Computed values

SnAl3 (Cmmm) by PET-OMat-S (machine-learned potential) (remark: without LO-TO splitting) -> top zone-centre optical mode 241 cm-1
tetragonal cesium superoxide by PET-OMAD-S (machine-learned potential) (remark: without LO-TO splitting) -> top zone-centre optical mode 1187 cm-1 [experiment: highest zone-centre phonon 1134 cm⁻¹ (powder, 295 K, Raman)]